First-principles data

Cl4Te in C2/c, no. 15 | BLYP (remark: it relaxed far from the starting structure) | lattice constant a: 27.551 Å | lattice constant b: 16.536 Å | lattice constant c: 25.539 Å | cell angle β: 116.91 degrees
beta-B2HfO5 | optB88-vdW | lattice constant a: 4.402 Å | lattice constant b: 6.941 Å | lattice constant c: 9.011 Å | cell angle β: 90.77 degrees [experimental value: a = 4.385, b = 6.906, c = 8.976 Å (X-ray diffraction, on the paper's own axes)]